First-principles data

PBEsol gives Rb2PdF2Br2 [Pmm2, No. 25] (lattice parameters set to Rb2PdF2Cl2 values) (remark: doubtful) a ⟨ε∞⟩ of 3.150 and a long-wavelength refractive index n∞ averaged over polarisation directions of 1.775.
r2SCAN+rVV10 predicts that magnesium vanadium oxide (Mg3VO4) [P2/c, No. 13] has a total magnetic moment per atom of 0.00 μ_B/atom.
PBEsol predicts that cesium gallium iodide (Cs4GaI5) [I4, No. 79] has a crystallographic density Dx of 3.993 g cm⁻³, an average nearest-neighbor distance ⟨dNN⟩ of 3.432 Å, a lattice parameter a of 11.65 Å, a unit-cell parameter c of 7.575 Å and an avg. distance from Cs to its 6 NNs of 3.792 Å.
PET-OMAD-S (machine-learned potential) gives Cd2GeSiAs4 [I-4, No. 82] (at 3 GPa) (remark: without LO-TO splitting) an ω_max(Γ) of 392 1/cm.
LDA predicts that LuSbO4 [Cmmm] has an average volume per atom of 12.4 Å³ per atom.
PBEsol gives CdZn4STe4 [I-4, No. 82] (remark: without LO-TO splitting) an ω_max(Γ) of 283 1/cm.
PBEsol gives KNaBaSn [F-43m] a softest optical mode frequency at q = 0 (negative if unstable) of 82.33 1/cm, an average lattice thermal conductivity at 300 K of 0.920 W/(m K) and an orientation-averaged phonon thermal conductivity at 300 K for isotopically pure material of 0.923 W/(m K).
r2SCAN+rVV10 gives intermetallic AlNi2In [P6_3/mmc, No. 194] an electronic DOS in a window of about ±0.2 eV centered on the Fermi energy of 0.421 states/eV per atom.
r2SCAN+SOC gives SrLaSbS [R3m, No. 160] an average volume per atom of 31.9 Å³ per atom.
CHGNet 0.3.0 (machine-learned potential) gives W2AuPd3 [Pmm2] (+0.8% uniaxial strain along [001]) a strain energy per atom of 0.220 meV atom⁻¹ and a uniaxial normal stress (compression negative) of 0.558 GPa.
r²SCAN gives indium aluminum nitride (InAlN2) [P3m1, No. 156] (uniaxial strain ∥ [0001]: +1.5%) a strain energy per atom of 2.511 meV atom⁻¹ and a uniaxial normal stress (compression negative) of 4.253 GPa.
HSE06 gives intermetallic Nb3Mo3NiAl [Pmm2, No. 25] (remark: doubtful: it includes the strain energy of another functional's geometry) a formation energy per atom of -0.06 eV atom⁻¹.
r²SCAN predicts that cesium vanadium fluoride (Cs2VF4) [I4/mmm, No. 139] has an average volume per atom of 19.1 Å³ per atom.
PBEsol predicts that Pt5IrGe2Si [Amm2, No. 38] (remark: without LO-TO splitting) has an ω_max(Γ) of 345 1/cm.
SCAN gives intermetallic Hf2RuRh [Fm-3m, No. 225] a calculated band gap Eg of 0.00 eV.
PET-OMAD-S (machine-learned potential) predicts that LaAuSi2 [R-3m] (remark: doubtful: it relaxed to a cell whose proportions differ from the given one's by over 8%) has a G_Hill of 25.12 GPa, a Young's modulus (Voigt–Reuss–Hill average) of 68.05 GPa, a second-order elastic constant C11 of 121.8 GPa, a second-order elastic constant C12 of 76.91 GPa, a second-order elastic constant C13 of 35.04 GPa and a second-order elastic constant C33 of 162.5 GPa.
PBEsol predicts that magnesium lead sulfide (Mg2PbS3) [P-3m1, No. 164] has a long-wavelength refractive index n∞ averaged over polarisation directions of 2.812.
PBEsol predicts that intermetallic ScAgZnAl [F-43m, No. 216] has an average volume per atom of 16.6 Å³ per atom.
PET-OMAD-S (machine-learned potential) predicts that t-hafnia (at 2.5 GPa) has an average volume per atom of 10.7 Å³ per atom. In the lab, HfO2 (P21/c) at ambient pressure shows a volume of 11.53 Å³/atom (diffraction).
r²SCAN gives rubidium iodate [R3m, No. 160] a crystallographic density Dx of 4.616 g cm⁻³, an average nearest-neighbor distance ⟨dNN⟩ of 2.072 Å, a lattice parameter a of 6.404 Å, a unit-cell parameter c of 7.910 Å and a mean bond length between the Rb site and its 12 nearest neighbours of 3.239 Å. When it is measured, the density is 4.56 g/cm³ and a = 6.413 Å.
WC gives magnesium cadmium rhodium germanide (MgCdRh2Ge) [Cm, No. 8] (remark: doubtful: it includes the strain energy of another functional's geometry) a ΔE_mix vs. Immm Mg2Rh2Ge and Immm Cd2Rh2Ge of -12.28 meV atom⁻¹.
HSE06 predicts that intermetallic Ir7Rh [Fm-3m, No. 225] has a calculated band gap Eg of 0.00 eV.
HSE06 predicts that GeSn2Te3 [P-3m1, No. 164] has a formation energy per atom of -0.18 eV atom⁻¹.
HSE06 gives LuScO2S [P4mm] (on the lattice of LaScO2S) a calculated smallest direct gap of 4.165 eV.